K2TlInCl8 (I-4), at 2 GPa; r2SCAN+D3(BJ)-ATM; calculated band-gap energy: 3.07 eV
Al₅P₃Sb₂ (I-4m2); HSE; calculated band-gap energy: 1.53 eV
GaAl₃Nb₄Zr₄ (Amm2); HSE; calculated band-gap energy: 0.00 eV
PdSrP (I4₁md), -0.5% uniaxial strain parallel to [100]; SG4; calculated band-gap energy: 0.00 eV
ZnCs₂F₅ (P4/mmm); HSE; calculated band-gap energy: 0.00 eV
PbCl4 (I-42m), at 6 GPa; HSE06+D3; calculated band-gap energy: 2.60 eV
SnGa₂MgAs₄ (I-42m); optB86b-vdW; calculated band-gap energy: 0.21 eV
SmSb2O4Br (P4/mmm); HISS; calculated band-gap energy: 0.00 eV
1T-HfSe₂, (0001) plane strained biaxially by -1.2%; rVV10; calculated band-gap energy: 0.32 eV; vs experiment: unstrained HfSe2 (P-3m1): band gap 1.1 eV
Hg₂Cu₄SiGeS₈ (Pm), +0.5% uniaxial strain parallel to [100]; r²SCAN; calculated band-gap energy: 0.54 eV
Al₂ScYN₄ (P2/m), (001) plane strained biaxially by +1.2%; SCAN; calculated band-gap energy: 1.05 eV
chalcopyrite AgAlS2 (I-42d); GGA-PBEsol; calculated band-gap energy: 1.82 eV; vs experiment: band gap 3.13 eV (chalcopyrite)
β-cristobalite SiO₂ (I-42d), uniaxial ε_[100] = +3%, ε_⊥ = 0; mBEEF; calculated band-gap energy: 6.16 eV; vs experiment: unstrained SiO2 (amorphous, fused silica): band gap 9.0 eV (298 K)
Nb₄N₂SnS (P-6m2); HSE12+SOC; calculated band-gap energy: 0.00 eV
Tl₂MgSiTe₄ (I-42m), -3% uniaxial strain parallel to [100]; GLLB-SC; calculated band-gap energy: 1.56 eV
InKSiGeO₆ (C2); DD-r2SCANH; calculated band-gap energy: 6.76 eV
AuCa₂Sb (Fm-3m); r²SCAN; calculated band-gap energy: 0.52 eV
Al₃P₂As (I-4m2), ε_biax = +1% in the (110) plane, all other strains zero; SCAN; calculated band-gap energy: 1.77 eV
CaAgSbO₄ (I-4); LAK; calculated band-gap energy: 1.38 eV
AlGaAg₂Sr (Imm2), fixed SrAg₂GaSn cell; r²SCAN; calculated band-gap energy: 0.00 eV
ZB InP; CAM-B3LYP; calculated band-gap energy: 3.75 eV; vs experiment: band gap 1.34 eV (zinc blende, 300 K)
CH (P-3m1); TASK; calculated band-gap energy: 4.94 eV
ZrS₂ (R-3m); HSE06+D3(BJ); calculated band-gap energy: 1.59 eV; vs experiment: ZrS2 (1T octahedral layered, P-3m1): band gap 1.68 eV
HfVCN (I-4m2), fixed TiHfCN cell; HISS; calculated band-gap energy: 0.00 eV